Calculated properties

With DFT (PBE), we obtain for trigonal bismuth oxide in P-3m1 a net spin moment of 0.00 μ_B/atom.

With r2SCAN+rVV10, we obtain for hexagonal potassium disulfide in P-62m a mean atomic volume of 29.8 A^3/atom.

Calculations on monoclinic NaMoF<sub>4</sub> in P2<sub>1</sub>/c with DFT (r2SCAN) yield a maximum magnetic moment on an individual atom of 1.62 Bohr magnetons, a magnetisation μ<sub>0M</sub> of 0.00 T and an E(lowest non-FM order) − E(FM) of -11 meV per magnetic atom.

Calculations on B2 GdAu with DFT (r2SCAN) yield a net spin moment of 0.00 μ_B/atom.

Calculations on tetragonal Cs<sub>2</sub>BeMn<sub>2</sub>Se<sub>4</sub> in P4<sub>2</sub>/nnm with DFT (r2SCAN) yield a density of 4.46 g/cc, an energy relative to competing phases of 27 meV per atom and a cohesive energy per atom of 3.59 eV/atom.

With r2SCANh, we obtain for CsCuTh(CN₂)₃ in No. 173 a computed E<sub>g</sub> of 3.18 eV.

Calculations on layered Li<sub>2</sub>MnO<sub>3</sub> with hybrid DFT (HSE06) yield a computed E<sub>g</sub> of 4.23 eV. In the lab, it shows a band gap of 2.17 eV (powder, diffuse reflectance).

Calculations on monoclinic KAlAs<sub>2</sub>S<sub>5</sub> in C2 with hybrid DFT (HSE06) yield a computed minimum vertical gap between the valence and conduction bands of 3.46 eV.

With DFT (r2SCAN), we obtain for tetragonal CaThN<sub>2</sub> in I4<sub>1</sub>/amd a bulk elastic modulus of 131 GPa.

With DFT (PBE), we obtain for monoclinic CdB<sub>2</sub>S<sub>6</sub> in P2<sub>1</sub>/c a net spin moment of 0.00 μ_B/atom.

Calculations on tetragonal CoNi<sub>3</sub>Pt<sub>4</sub> in P4/mmm with DFT (r2SCAN) yield an E<sub>f</sub> of -0.13 eV/atom.

With DFT (r2SCAN), we obtain for AcNiO3 in Pm-3m an E<sub>f</sub> of -2.48 eV/atom.

Calculations on trigonal hafnium nitride chloride in P3m1 with hybrid DFT (HSE06) yield a computed minimum vertical gap between the valence and conduction bands of 4.88 eV. Measurements on HfNCl (R-3m) find a smallest direct gap of 4.0 eV (powder, optical spectroscopy).

Calculations on tetragonal Cs<sub>2</sub>(N<sub>3</sub>)Br in I4/mmm with G0W0 with the Bethe-Salpeter equation (from r2SCAN) yield a computed optical bandgap at the G0W0/BSE level of 4.85 eV, a G0W0-BSE energy of the first direct exciton of 4.85 eV and a computed exciton binding energy included in the optical gap of 1.97 eV.

Calculations on K3Os2Ta2O13 in I4/mmm with DFT (r2SCAN) yield an E<sub>f</sub> of -1.98 eV/atom.

With hybrid DFT (HSE06), we obtain for monoclinic Na<sub>2</sub>C<sub>3</sub>O<sub>7</sub> in C2 an E<sub>f</sub> of -1.52 eV/atom.

Calculations on trigonal tellurium in P3<sub>1</sub>21 with r2SCAN+rVV10 yield a computed minimum vertical gap between the valence and conduction bands of 0.33 eV. Experiment gives it a band gap of 0.33 eV.

With r2SCAN+rVV10, we obtain for tetragonal Li<sub>2</sub>GaAlTe<sub>4</sub> in I-4 a density of 4.36 g/cc, an energy relative to competing phases of 1 meV per atom and a cohesive energy per atom of 3.27 eV/atom.

With r2SCAN+rVV10, we obtain for hexagonal Nb<sub>3</sub>C<sub>14</sub>Te<sub>6</sub> in P-6 a density of 5.06 g/cc, an energy relative to competing phases of 21 meV per atom, a cohesive energy per atom of 6.43 eV/atom and a Fermi-level density of states of 0.07 per eV per atom.

With DFT (r2SCAN), we obtain for cubic PtGeTe in P2<sub>1</sub>3 a density of 10.52 g/cc, an energy relative to competing phases of 29 meV per atom and a cohesive energy per atom of 4.42 eV/atom.

With hybrid DFT (HSE06), we obtain for tetragonal RbSc<sub>2</sub>F<sub>7</sub> in P4/mmm an E<sub>f</sub> of -3.94 eV/atom.

Calculations on CaCu5-type LaCu<sub>5</sub> with DFT (r2SCAN) yield a mean atomic volume of 15.5 A^3/atom.

With DD-RSH-CAM, we obtain for alpha-sodium azide a computed E<sub>g</sub> of 7.93 eV.

With DFT (PBE), we obtain for monoclinic Rb<sub>2</sub>Pb<sub>2</sub>S<sub>3</sub> in C2/m an E<sub>f</sub> of -0.75 eV/atom.

Calculations on (C3H3N3)2(I2) in C2/m with r2SCAN+D4 yield a computed E<sub>g</sub> of 2.83 eV.

With DFT (r2SCAN), we obtain for tetragonal La<sub>2</sub>Co<sub>3</sub>Si<sub>3</sub> in P4/nmm an E<sub>f</sub> of -0.64 eV/atom.

Calculations on tolbachite (copper(II) chloride) with r2SCAN+rVV10 yield a net spin moment of 0.00 μ_B/atom.

With PET-MAD, by classical dynamics, we obtain for tetragonal RbSb<sub>2</sub>O<sub>5</sub>F in I4<sub>1</sub>md (temperature: 1200) an average linear CTE (300–1200 K, MD with a universal MLIP) of 9.0 ppm/°C.

Calculations on triclinic Np<sub>2</sub>BrCl<sub>7</sub> in P1 with r2SCAN+rVV10 yield a net spin moment of 0.60 μ_B/atom.

With DFT (PBE), we obtain for Tb4O4BrCl3 in P4mm (remark: 4f moments left out) a net spin moment of 0.00 μ_B/atom.

With DFT (r2SCAN), we obtain for cubic Th<sub>2</sub>Ru<sub>6</sub>BC in Fm-3m (spin-restricted) an elastic shear modulus of 116 GPa and a Young's modulus (Y) of 297 GPa.

With DFT (r2SCAN), we obtain for trigonal ZnFeS<sub>2</sub> in P3m1 an E<sub>f</sub> of -0.71 eV/atom.